We ran WC on Ba2TiSi2O8 (P4bm, no. 100) and found that its calculated band gap is 3.8 eV. We ran HSE06@PBE on ordered CdSe0.2Te0.8 (I-4, no. 82) (+1.5% uniaxial strain along [110]) and found that its calculated band gap is 1.4 eV. Experiment gives unstrained CdSe0.2Te0.8 (alloy, F-43m) a band gap of 1.43 eV (photoluminescence). We ran DFT (PBEsol) on Nb3MoO8 (Cmmm, no. 65) (-3% biaxial strain in the (100) plane) (remark: doubtful: it relaxed to a cell whose proportions differ from the given one's by over 8%) and found that its calculated band gap is 0.0 eV. We ran HSE06 hybrid DFT on ordered InSe0.5S0.5 (P6_3mc, no. 186) and found that its calculated band gap is 1.4 eV.